DFT results

tetragonal CdSMoO6 (space group P-42_1m) / rev-vdW-DF2 / E_f: -1.54 eV atom⁻¹
rutile SnO2, -3% uniaxial strain along [001] / DFT (LDA) (remark: without LO-TO splitting) / highest phonon wavenumber at q = 0 (without LO–TO splitting): 755 cm⁻¹; vs experimental value: unstrained SnO2 (P42/mnm): highest zone-centre phonon = 781 cm⁻¹ (Raman)
Ta2TiSi6 (space group C222) / DFT-PBE / V/N: 14.5 Å^3/atom
trigonal Sn2Re2S7Se (space group P3m1) / DFT-PBE / DOS near EF (about ±0.4 eV): 0.357 states/eV per atom
orthorhombic Na2MnCl4 (space group Pbam), spins ferromagnetic / RPBE / V/N: 24.9 Å^3/atom; vs experimental value: Na2MnCl4 (Pbam): volume = 22.66 Å³/atom (diffraction)
trigonal ordered Sn0.25Ge0.5625Si0.1875 (space group P3m1), +3% uniaxial strain along [0001] / DFT-PBEsol / V/N: 25.5 Å^3/atom
monoclinic Al2S3 (space group Cc) / GW (G0W0 from PBE) / computed band gap: 4.31 eV; vs experimental value: Al2S3 (α, P61): band gap = 4.1 eV (300 K)
monoclinic ordered In0.75Al0.25Sb (space group Pm) / DFT-r2SCAN / mean distance between the antimony site and the 4 closest atoms: 2.798 Å
rhombohedral BaAl2NbO6 (space group R32) / DFT-PBEsol / theoretical density: 5.837 g/cm3 / avg. NN distance rNN: 1.979 Å / lattice constant a: 5.326 Å / unit-cell parameter c: 13.21 Å / mean distance between the niobium site and the 3 closest atoms: 2.014 Å
trigonal BaBrI (space group P3m1) / HSE06@PBE / computed band gap: 4.86 eV; vs experimental value: BaBrI (Pnma): band gap = 5.58 eV (measured exciton peak)
trigonal Cu2InGaO4 (space group P-3m1), +1% biaxial strain in the (10-10) plane / DFT-PBE / V/N: 13.0 Å^3/atom
NaCl-type SrO, at 4 GPa / PET-MAD-S 1.6 (machine-learned potential) / V/N: 16.5 Å^3/atom; vs experimental value: SrO (Fm-3m) at ambient pressure: volume = 14.99 Å³/atom (diffraction)